DFT results

At the DFT-PBE level, Al substituting for Ge (site 2 of 3) in Ge3Si7 (R3m) (1 in 9) shows a substitution energy of 0.73 eV.
According to DFT-PBE, a (110) slab of boron phosphide (around 10 angstroms thick, outermost phosphorus swapped out for antimony) has an electronic DOS in a window of about ±0.2 eV centered on the Fermi energy of 0.181 states/eV per atom.
In the lab, LaPt5 (P6/mmm) shows a = 5.386, c = 4.378 Å (Cu5Ca type). According to DFT-PBEsol, hexagonal LaPt5 (P6/mmm) has a crystal density of 16.89 g/cm³, an avg. NN distance rNN of 2.753 angstrom, a cell parameter a of 5.376 angstrom, a c-axis length of 4.376 angstrom and a Pt–neighbour distance averaged over the 6 closest atoms of 2.684 angstrom.
In experiments on AgCl (Fm-3m), the ionisation energy is 6 eV (photoemission threshold). At the DFT-r2SCAN level, the (001) rock-salt silver chloride surface (Fm-3m) (d_slab = 5.6 Å) shows an ionization energy of 6.04 eV.
According to DFT (LDA), I substituting for Te (site 2 of 3) in WMoSeTe3 (P3m1) (1 in 12) has a theoretical max. energy gap near EF of 0.431 eV and a theoretical E_gap (HOMO-LUMO) of 0.000 eV.
According to DFT (LDA), a nanosheet of monoclinic V2MoO8 (Cm) (1L nanosheet) has a harmonic mean of the directional hole effective masses of 6.914 m_e.
At the PBE0 level, Se substituting for Br in Cs2ClBr (R-3m) (1 in 7) shows a theoretical max. energy gap near EF of 2.632 eV, a theoretical E_gap (HOMO-LUMO) of 2.396 eV, a cell spin magnetic moment of 1 μ_B and a largest local magnetic moment (spin contribution) of 0.514 μ_B.
According to PBE+D3(BJ), a sheet of γ-GaSe (R3m) (1 layer) has an avg. NN distance rNN of 2.462 angstrom, a vertical distance between the top and bottom atoms of 4.811 angstrom and a cell parameter a of 3.770 angstrom.
According to DFT-PBEsol, monoclinic ordered In0.5Ga0.5N (Cm) has a cell parameter a of 12.33 angstrom, a length of lattice vector b of 3.347 angstrom, a c-axis length of 5.840 angstrom, a crystal density of 6.623 g/cm³, an avg. NN distance rNN of 1.999 angstrom and a cell angle beta (conventional cell) of 117.8 deg.
According to DFT-HSE06, the (010) surface of ScInS3 (Cm) (7.6 Å film) has a theoretical VBM–CBM gap of 2.53 eV.
At the PBE+D3(BJ) level, NbMoS3Se (P3m1) (remark: doubtful) shows an electronic DOS in a window of about ±0.4 eV centered on the Fermi energy of 0.376 states/eV per atom.
At the DFT (LDA) level, Ga4Al3InO12 (R3) (remark: doubtful: it includes the strain energy of another functional's geometry) shows a GaAlO3–GaInO3 mixing energy (R-3 endmembers as reference) of 30.64 meV atom⁻¹.
At the DFT-r2SCAN level, Al2B4PN5 (C222) (remark: doubtful) shows a conduction-band effective mass of 0.39 m_e.
According to DFT-PBEsol, L12 NiPt3 (Pm-3m) has a K0 of 271 GPa.
According to DFT (LDA), a sheet of TiZrPTe2 (R3m) (1 layer) has a theoretical VBM–CBM gap of 0.00 eV.
According to LAK, the (11-20) surface of Ga5PAs4 (R3m) (6.0 Å film) has an EA of 4.71 eV.
According to DFT (LDA), the (110) tetragonal TiAg surface (P4/nmm) (d_slab = 4.0 Å) has an electronic DOS in a window of about ±0.2 eV centered on the Fermi energy of 1.285 states/eV per atom.
When bulk AlN (hexagonal, P63mc) is measured, the band gap is 6.0 eV. At the DFT (LDA) level, the (001) surface of AlN (Fm-3m) (18.2 Å film) shows a theoretical VBM–CBM gap of 3.45 eV.
At the PET-OMAD-S (machine-learned potential) level, a neutral silicon vacancy defect (next to 2 Mo, 5 Si and 3 W) in orthorhombic ordered W0.75Mo0.25Si2 (Pmmm) (24-site supercell, all Δμ = 0 relative to the elemental phases) shows a ΔEf of 2.41 eV.
Experiment gives CoSi (P213) a work function of 4.87 eV (polycrystal). At the vdW-DF level, the (110) B2 cobalt monosilicide surface (d_slab = 9.7 Å) shows a work function φ of 4.74 eV.
As measured, NiS2 (Pa-3) has a band gap of 0.27 eV. According to DFT-PBE, orthorhombic nickel disulfide (Pnma) has a theoretical VBM–CBM gap of 0.00 eV.
When BN (cubic, F-43m) is measured, the electron affinity is -0.3 eV. At the rev-vdW-DF2 level, a sheet of BN (Fmm2) (2 layers) shows an EA of 1.83 eV.
At the AM05 level, a neutral titanium vacancy defect (site 2 of 2) in orthorhombic ordered Zr0.25Ti0.75Si2 (Amm2) (calculated in a cell of 36 atoms) shows an electronic DOS in a window of about ±0.4 eV centered on the Fermi energy of 0.273 states/eV per atom.
According to DFT-PBE, the (11-20) hexagonal ordered NiS0.5Se0.5 surface (P-6m2) (d_slab = 5.4 Å) has an electronic DOS in a window of about ±0.2 eV centered on the Fermi energy of 0.787 states/eV per atom.
According to r2SCAN+D3(BJ)-ATM, the (100) tetragonal InGaAl2N4 surface (I-4) (d_slab = 11.4 Å) has a theoretical VBM–CBM gap of 0.63 eV.
At the LAK level, triclinic NbWSi4 (P-1) shows an electronic DOS in a window of about ±0.4 eV centered on the Fermi energy of 0.235 states/eV per atom.
According to DFT-r2SCAN, the (11-20) trigonal AuCuSnBi surface (P3m1) (d_slab = 4.4 Å) has an electronic DOS in a window of about ±0.2 eV centered on the Fermi energy of 0.336 states/eV per atom.
According to DFT-PBEsol, a neutral oxygen vacancy defect (next to 3 Fe and 1 Mg) in cubic MgGeFe4O8 (F-43m) (calculated in a cell of 28 atoms) has an avg. 1NN radial relaxation around the defect (+ outward, − inward) of -0.118 angstrom and a maximum atomic displacement in the host lattice of 0.212 angstrom.
As measured, TiSi2 (Cmcm) has a = 3.55, b = 13.49, c = 3.55 Å (film, X-ray diffraction, on the paper's own axes). At the DFT-PBE level, C49 titanium disilicide (Cmcm) shows a cell parameter a of 3.547 angstrom, a length of lattice vector b of 13.56 angstrom and a c-axis length of 3.579 angstrom.
According to DFT (LDA), a neutral Se vacancy (site 2 of 3) in a sheet of Ge4SSe3 (32-atom cell) has an EA of 3.84 eV.
According to DFT-PBE, the (11-20) surface of CsRbH2 (R-3m) (6.6 Å film) has an EA of 1.15 eV.
At the DFT-PBE level, orthorhombic Co2Cu3 (Immm) (remark: doubtful: it includes the strain energy of another functional's geometry) shows a formation enthalpy of 0.19 eV per atom.